DFT results

Li2B4O7 (I41cd, No. 110) was studied in DFT (PBEsol), where its mean atomic volume equals 9.1 Å3/atom. In experiments on it, the volume is 8.89 Å³/atom (diffraction).
CeWO4Cl (Pc, No. 7) (r2SCAN+U relaxed structure) was studied in HSE06 hybrid DFT, where its computed E_g equals 2.89 eV.
Within HSEsol, K3GdF6 (P21/c, No. 14) is found to have a site-resolved spin magnetic moment of Gd of 6.83 Bohr magnetons.
calcite CaCO3 was studied in HSE06+D3, where its formation energy from the elements equals -2.41 eV atom⁻¹. Experiment gives CaCO3 (R-3c) a formation enthalpy of -2.5017 eV/atom (limestone (calcite), 298.15 K).
Within r2SCAN0, La10OSe14 (I41/acd, No. 142) is found to have a computed E_g of 3.22 eV.
Within vdW-DF2, h-HoMnO3 is found to have a B_0 of 146 GPa.
Within vdW-DF3-opt2, galenobismutite (PbBi2S4) is found to have an effective isotropic shear modulus μ of 26.8 GPa, a polycrystalline Young's modulus E of 69.0 GPa, an orientation-averaged Poisson's ratio of 0.285, an elastic stiffness c11 of 80.3 GPa, an elastic stiffness c12 of 35.7 GPa and an elastic stiffness c13 of 32.0 GPa.
Within LAK, Cs2KMnF6 (Fm-3m) is found to have an a of 9.012 angstrom. Measurements on Cs2KMnF6 (Fm-3m) find a = 9.067 Å (single crystal, single-crystal X-ray diffraction).
PbBrF (P4/nmm) was studied in vdW-DF3-opt2, where its formation energy from the elements equals -1.75 eV atom⁻¹.
fluorite CdF2 (Fm-3m) was studied in RPBE, where its a equals 5.574 angstrom. As measured, it has a = 5.388 Å.
Within r2SCAN+rVV10, Na2Ti6O13 (C2/m, No. 12) is found to have an E_coh of 6.47 eV atom⁻¹.
ThOS (P4/nmm, No. 129) (using the r²SCAN-relaxed structure) was studied in an optimally tuned hybrid with spin-orbit coupling, where its computed minimum vertical gap between the valence and conduction bands equals 2.29 eV. Measurements on it find an optical gap of 2.22 eV (at an unstated temperature, by optical absorption, on a single crystal).
Within MACE-MPA-0 (a learned potential that was trained on PBE), at its own relaxed structure and not DFT's, magnesite (MgCO3) (R-3c) is found to have a mean atomic volume of 9.7 Å3/atom. When it is measured, the volume is 9.30 Å³/atom (diffraction).
MnAl2O4 spinel (Fd-3m, No. 227) was studied in rVV10, where its mean atomic volume equals 10.2 Å3/atom.
Within revPBE+D3, monazite NdPO4 is found to have an optical permittivity ε_opt of 3.51.
Within optB88-vdW, NbSe3 (P21/m, No. 11) is found to have a mean atomic volume of 22.2 Å3/atom. When it is measured, the volume is 21.24 Å³/atom (diffraction).
Within BEEF-vdW, with its ensemble's spread, tetragonal Pt2Si is found to have a formation energy from the elements of -0.66 eV atom⁻¹. Experiment gives it a formation enthalpy of -213.4 kJ/mol.
c-Zr3N4 (using the r²SCAN-relaxed structure) was studied in mBJ, where its computed minimum vertical gap between the valence and conduction bands equals 1.22 eV. Experiment gives it a band gap of 1.6 eV (cubic (c-Zr3N4)).
Cs2ZnGe3S8 (P21/c) was studied in optB88-vdW (remark: it relaxed far from the starting structure), where its mean atomic volume equals 27.5 Å3/atom. Experiment gives it a volume of 27.55 Å³/atom (293 K, diffraction).
ScMn2 Laves phase was studied in revPBE+D3, where its mean atomic volume equals 13.5 Å3/atom.
VOCl (Pmmn) was studied in revPBE (remark: it relaxed far from the starting structure), where its site-resolved spin magnetic moment of V equals 1.53 Bohr magnetons. As measured, VOCl (Pmmn) has an ordered moment of 1.3 μB (for V, roughly, at 2 K, by neutron diffraction, on a powder).
Within DFT (PBEsol), Cu2MnIn (Fm-3m) is found to have a site-resolved spin magnetic moment of Mn of 3.52 Bohr magnetons.
MoSi2-type Hf2Cu (I4/mmm, No. 139) was studied in r2SCAN+rVV10, where its formation energy from the elements equals -0.15 eV atom⁻¹.
Within optB88-vdW, hcp CrH is found to have a site-resolved spin magnetic moment of Cr of 0.00 Bohr magnetons.
Within r2SCAN meta-GGA, Ta3N5 (Cmcm, No. 63) is found to have a computed E_g of 1.60 eV.
Within revPBE+D3, cubic BAs (F-43m, No. 216) is found to have an elastic stiffness c33 of 282 GPa, an elastic stiffness c44 of 158 GPa and an elastic stiffness c66 of 158 GPa. Measurements on it find a C44 of 149 GPa (zinc blende, single crystal, 300 K, picosecond ultrasonics with literature bulk modulus).
Within revPBE+D3, CdI2-type MnI2 (remark: D3 may have made this false) is found to have a site-resolved spin magnetic moment of Mn of 4.38 Bohr magnetons. Experiment gives MnI2 (P-3m1) an ordered moment of 4.6 μB (CdI2 type, for Mn, helimagnetic phase).
half-Heusler TiNiSn was studied in DFT (PBE), where its elastic stiffness c33 equals 220 GPa, its elastic stiffness c44 equals 65.6 GPa and its elastic stiffness c66 equals 65.6 GPa.
Within r2SCAN meta-GGA, Ce3Ga3Ge2O10S3 (P-62c, No. 190) is found to have an E_coh of 5.48 eV atom⁻¹.
SbSBr (Pnma, No. 62) (lattice parameters and atomic positions from r2SCAN+rVV10) was studied in G0W0@PBE, where its computed minimum vertical gap between the valence and conduction bands equals 2.66 eV. In experiments on SbSBr (Pnma), the optical gap is 2.2 eV (approximate, light absorption).
Within BEEF-vdW, Ag2CrO4 (Pnma) is found to have a computed E_g of 1.57 eV. Measurements on it find a band gap of 1.82 eV (orthorhombic, powder, UV-vis diffuse reflectance).
Ba3Er2P4S16 (Pbcn, No. 60) was studied in r2SCANh (remark: 4f levels left out), where its computed minimum vertical gap between the valence and conduction bands equals 3.42 eV.